Simulation summary

## Si2CN4 (space group Aea2), (100) surface, 8.3 Å film
PBE+D3 results
calculated E$_{g}$ (direct): 3.691 eV

## (001)-oriented BiS$_{2}$ surface (space group C2/m), 4.4 Å slab
r2SCAN results
ionization potential: 5.75 eV

## GaAlS$_{3}$ (space group R3c)
PET-OMat-S (machine-learned potential) results
K$_{0}$: 89 GPa

## MnP-type WP (space group Pnma)
SevenNet-0 (machine-learned potential) results
V/N: 14.7 Å^3/atom
experiment: volume = 14.39 Å³/atom (diffraction)

## (010)-oriented NbZr$_{2}$CN$_{2}$ surface (space group Imm2), 4.5 Å slab
PBEsol results
electron work function: 2.80 eV

## CuIrBeLi (space group F$\bar{4}$3m), platinum substituting for copper, substituted fraction x = 1/8
r2SCAN results
length of lattice vector a: 5.570 Å
average distance from the impurity site to the 8 nearest atoms: 2.410 Å
change in average atomic volume: 1.090 %

## Nb$_{2}$Ta$_{3}$Si$_{3}$C$_{2}$ (space group Imm2)
PBEsol results
remark: doubtful: the cell and its end members may not have kept one structure
ΔH$_{mix}$ relative to Ta$_{3}$Nb$_{2}$C$_{5}$ (Immm) and Ta$_{3}$Nb$_{2}$Si$_{5}$ (Immm): 145.6 meV/atom

## CdHgGa2Al2Te8 (space group C2)
PBE results
CBM effective mass: 0.15 mₑ

## (10$\bar{1}$0)-oriented Hg$_{2}$SSe surface (space group P6$_{3}$mc), 7.5 Å slab
LDA results
CBM depth below vacuum: 5.21 eV

## AlSc$_{2}$InO$_{6}$ (space group R3)
MACE-MPA-0 (machine-learned potential) results
second-order elastic constant C$_{44}$: 80.82 GPa
highest Γ-point phonon frequency of the simulation cell: 631.2 cm⁻¹
ν$_{H}$: 0.286
aggregate compressional wave velocity V$_{P}$: 7.653 km/s
S-wave velocity of the polycrystalline material: 4.193 km/s
Debye temperature Θ$_{D}$ from the average sound velocity: 619.1 K

## AlScO$_{3}$ (space group R3c)
PBEsol results
K$_{0}$: 191 GPa
experiment: AlScO3 (GdFeO3-type perovskite, Pnma): bulk modulus = 218 GPa (isothermal, from high-pressure compression)

## (001)-oriented VHfO$_{4}$ surface (space group P2$_{1}$/c), 10.2 Å slab
r2SCAN results
net magnetization: 0.17 μB/atom

## TiMo (space group Cmmm), (010) surface, 7.0 Å film
LDA results
surface energy per unit area: 2.52 J/m2

## Al$_{2}$In$_{3}$P$_{5}$ (space group R3m)
PET-OMat-S (machine-learned potential) results
remark: without LO-TO splitting
maximum zone-center phonon frequency (no LO-TO splitting): 433 cm⁻¹

## Mg3SSe2 (space group P-3m1), (10-10) surface, 9.8 Å film
r2SCAN results
ionization potential: 4.52 eV

## wurtzite SiC
PET-MAD-S 1.6 (machine-learned potential) results
V/N: 10.4 Å^3/atom
experiment: volume = 10.34 Å³/atom (diffraction)

## α-Pt$_{2}$Si, iridium substituting for platinum, substituted fraction x = 1/16
PBEsol results
length of lattice vector a: 4.013 Å
c lattice constant: 5.660 Å
average distance from the impurity site to the 10 nearest atoms: 2.676 Å
change in average atomic volume: -0.679 %

## WSTe (space group P3m1), neutral interstitial tellurium, cell size N$_{atoms}$ = 36
PBE+D3(BJ) results
D(E) averaged from about 0.4 eV below to about 0.4 eV above E$_{F}$: 0.086 states/eV per atom

## (11$\bar{2}$0)-oriented In$_{2}$CO surface (space group R3m), 3.7 Å slab
WC results
calculated E$_{g}$ (direct): 1.145 eV

## α-quartz GeO$_{2}$ (space group P3$_{1}$21), neutral germanium vacancy, cell size N$_{atoms}$ = 27
HSE06@PBE results
calculated energy gap between occupied and unoccupied states: 2.076 eV
total spin magnetic moment of the cell: 4 Bohr magnetons
largest local magnetic moment (spin contribution): 0.613 Bohr magnetons

## NbTa$_{5}$N$_{6}$ (space group Cm), neutral tantalum vacancy (site 2 of 4), supercell size: 24 atoms, reference: pure elements
PBE results
E$_{form}$: 4.02 eV

## Sn$_{2}$GeSi$_{3}$N$_{8}$ (space group Pm)
r²SCAN+rVV10 results
CBM effective mass: 0.34 mₑ

## spinel Cr$_{2}$CoO$_{4}$
PBE results
remark: not the ground state
net magnetization: 1.28 μB/atom
experiment: saturation moment per atom = 0.0257 μB (spinel, 0 K)

## GaBNSb (space group R3m), neutral boron vacancy, supercell size: 28 atoms, reference: pure elements
rev-vdW-DF2 results
E$_{form}$: -0.34 eV